First-principles data

ErRh3C in Pm-3m
functional: GGA-PBEsol
net magnetic moment μ: 0.57 μB per atom

Ag2CrO4 in Cmcm, on the lattice of Na2CrO4
functional: GGA-PBEsol
effective mass of electrons: 1.42 mₑ

PdNiSi2 in P2_1/m, +1.5% biaxial strain in the (001) plane
functional: PET-OMat-S (machine-learned potential)
elastic strain energy: 3.455 meV atom⁻¹
mean in-plane stress σ_∥ (positive = tensile): 2.716 GPa

hcp Ti, +0.8% biaxial strain in the (0001) plane
functional: GGA-PBE
mean atomic volume: 17.5 Å³/atom
measured: unstrained Ti (P63/mmc): volume = 17.64 Å³/atom (diffraction)